Ga₈MgNa in C2/m; PBEsol (remark: doubtful); DOS near E_F (about ±0.2 eV): 0.260 states/eV per atom
Sn₂AgPt in P3̄m1; PBEsol+SOC; DOS near E_F (about ±0.2 eV): 0.411 states/eV per atom; mean Fermi speed: 8.080 10⁵ m/s
CsLaTi2S6 in P-6m2, at 4.5 GPa; PW91; DOS near E_F (about ±0.2 eV): 0.286 states/eV per atom
Nb₂TaN₃ in Cm, +1.5% strain applied along the [010] axis; PBE; DOS near E_F (about ±0.2 eV): 0.082 states/eV per atom
PtIr₃ in Cmmm, +2.4% strain applied along the [100] axis; PBE; DOS near E_F (about ±0.2 eV): 1.333 states/eV per atom; elastic strain energy: 10.87 meV atom⁻¹; uniaxial stress (tension positive): 9.200 GPa
HfRhGe in P-62m, +2% biaxial strain in the (0001) plane; PBEsol; DOS near E_F (about ±0.2 eV): 0.782 states/eV per atom; direction-averaged in-plane stress σ_ip (positive for tension): 3.740 GPa
CaAlMn2Bi4 in Pmm2; PBEsol (remark: doubtful); DOS near E_F (about ±0.2 eV): 0.616 states/eV per atom
Ge₆O in P3̄1m, external pressure of 20 GPa; r2SCAN (remark: doubtful: the k-mesh, or the interpolation on it, may be too coarse); DOS near E_F (about ±0.2 eV): 0.389 states/eV per atom
YRu2P2 in I4/mmm; LDA (VWN); DOS near E_F (about ±0.2 eV): 0.373 states/eV per atom
cubic perovskite MoBaO₃ in Pm3̄m; rev-vdW-DF2 (remark: doubtful: the k-mesh, or the interpolation on it, may be too coarse); DOS near E_F (about ±0.2 eV): 0.393 states/eV per atom
CuAu-type PtNi; revPBE; DOS near E_F (about ±0.2 eV): 1.391 states/eV per atom; mean Fermi speed: 3.267 10⁵ m/s; spin polarization near the Fermi level: -57.53 %; maximum atom-resolved spin moment: 0.746 Bohr magnetons [experiment: Ni0.5Pt0.5 (alloy, Fm-3m): ordered moment = 0.28 μB (for Ni, magnetic diffuse neutron scattering)]
FeMnCs₂S₄ in Imm2, ε_biax = -3% in the (001) plane; optB88-vdW (remark: not the ground state; doubtful); DOS near E_F (about ±0.2 eV): 0.286 states/eV per atom; spin polarization near the Fermi level: 1.37 %